Computed values

compound; symmetry; system; observed; method; remark; result
monoclinic aluminum niobate; C2/m; -; -; G₀W₀@r2SCAN, before the exciton; -; computed G0W0 band gap without excitonic effects 5.93 eV
Ni2GeSi; P21/m; -; -; r2SCAN meta-GGA; -; "shear modulus of elasticity 80 GPa; Young modulus 206 GPa"
ScAl2CON; P63mc; (10-12) facet; -; r2SCAN meta-GGA; may be polar; γ_surf 2.4 J/m2
Ca2Zn7; R-3m; (0001) facet; -; r2SCAN meta-GGA; -; WF 2.6 eV
In5As3S3; Cm; -; -; the Wannier-Mott model (on r2SCAN's masses and permittivity); by the Wannier-Mott model; computed exciton binding energy Eb accounted for in the optical band gap 0.02 eV
Ta4FeGa; P4/mcc; -; -; r2SCAN meta-GGA; -; "crystallographic density Dx 14.35 g/cc; energy relative to the most stable decomposition products 25 meV atom⁻¹; atomisation energy per atom 6.72 eV/atom; Fermi-level density of states 0.63 per eV per atom"
rhombohedral antimony(III) telluride; -; -; -; r2SCAN+D4; -; vacuum level offset ΔE_vac between the two sides of an isolated layer 0.00 eV
Cu4O3; I41/amd; -; -; r2SCAN meta-GGA; -; "energy gain of noncollinear order over the lowest collinear state 0.0 meV per magnetic atom; energy gain of noncollinear order at fixed geometry 0.0 meV per magnetic atom; noncoplanar stabilization energy relative to the most stable coplanar or collinear spin configuration 0.0 meV per magnetic atom; E(trial's own order) − E(lowest order found, collinear or not) 0.0 meV per magnetic atom; net magnetisation per magnetic atom with non-collinear spins allowed 0.00 Bohr magnetons; magnetisation μ₀M with spins free to rotate 0.00 T"
HfZr2Rh3; Immm; (001) facet; -; r2SCAN+rVV10; -; γ_surf 1.9 J/m2
SrAu3Si2; Cmcm; -; -; r2SCAN+rVV10; -; enthalpy of formation -0.5 eV/atom
LTT La2NiO4; -; -; -; r2SCAN+U; -; enthalpy of formation -3.0 eV/atom
chalcopyrite ZnSiP2; I-42d; -; bulk modulus = 97.5 GPa (powder); r2SCAN meta-GGA; -; K0 94 GPa
LaPt2Al2; I4/mmm; -; -; RPA on RPBE's orbitals, for r2SCAN's lowest face; -; RPA surface energy 1.46 J/m2
CaCu2Si; P21/c; -; -; r2SCAN meta-GGA; -; "crystallographic density Dx 4.89 g/cc; energy relative to the most stable decomposition products 33 meV atom⁻¹; atomisation energy per atom 3.95 eV/atom; Fermi-level density of states 0.21 per eV per atom"
Y36W5TeO72; P-1; -; -; r2SCAN meta-GGA; -; cell volume per atom 14 Å3/atom
beta-aluminium fluoride; -; -; AlF3 (R-3c): density = 3.07 g/cm³ (288 to 298 K), cohesive energy = 2067.5 kJ/mol (298 K, standard enthalpy of atomisation); r2SCAN meta-GGA; -; "crystallographic density Dx 2.86 g/cc; energy relative to the most stable decomposition products 8 meV atom⁻¹; atomisation energy per atom 5.42 eV/atom"
FeRh4Ge2; I4/mmm; -; -; r2SCAN meta-GGA; the magnetic order is undecided; total magnetic moment per atom 0.6 μB per atom
Ag2S; Cmcm; -; -; r2SCAN+rVV10; -; total magnetic moment per atom 0.0 μB per atom
Zn4Fe4Rh3TiO16; C2/c; -; -; HSE06 hybrid DFT; -; cell volume per atom 11 Å3/atom
LiTbS2; R-3m; -; -; r2SCAN+rVV10; -; "shear modulus of elasticity 33 GPa; Young modulus 82 GPa"
Ca2Hf7O16; R-3; -; -; HSE06 hybrid DFT; -; total magnetic moment per atom 0.0 μB per atom
CaLaNi17; R3m; -; -; r2SCAN meta-GGA; -; "crystallographic density Dx 8.19 g/cc; energy relative to the most stable decomposition products 20 meV atom⁻¹; atomisation energy per atom 4.56 eV/atom; Fermi-level density of states 0.96 per eV per atom"
AgBiO2; P21/m; -; -; optB86b-vdW; -; total magnetic moment per atom 0.0 μB per atom
Ba3MgO; Pm-3m; (210) facet; -; r2SCAN+rVV10; -; WF 2.5 eV
cubic double perovskite barium magnesium tungstate; -; -; -; r2SCAN meta-GGA; -; "shear modulus of elasticity 82 GPa; Young modulus 205 GPa"
Ba2MgCu2; R-3m; -; -; r2SCAN+rVV10; -; cell volume per atom 34 Å3/atom
PbTcO3; Fd-3m; -; -; r2SCAN meta-GGA; -; cell volume per atom 14 Å3/atom
Mg3ZnTe4; P-43m; neutral Mg vacancy; -; r2SCAN meta-GGA; -; ΔM_tot per vacancy 0.00 Bohr magnetons
Ca2SnO4; Pbam; interstitial H; -; r2SCAN meta-GGA; -; "Eb of one added H atom -1.89 eV; effective volume of one added hydrogen atom 10.5 Å^3; ΔM_tot of the cell on adding one H atom 1 Bohr magnetons"
cristobalite-type boron arsenate; -; -; density = 3.64 g/cm³ (tetragonal, 298 K); r2SCAN meta-GGA; -; "crystallographic density Dx 3.63 g/cc; energy relative to the most stable decomposition products -50 meV atom⁻¹; atomisation energy per atom 5.18 eV/atom"
Pt2Al; Pnma; -; -; r2SCAN meta-GGA; -; "crystallographic density Dx 15.84 g/cc; energy relative to the most stable decomposition products -13 meV atom⁻¹; atomisation energy per atom 5.88 eV/atom; Fermi-level density of states 0.36 per eV per atom"
Pt5Ge2; P63cm; -; -; r2SCAN meta-GGA; -; total magnetic moment per atom 0.0 μB per atom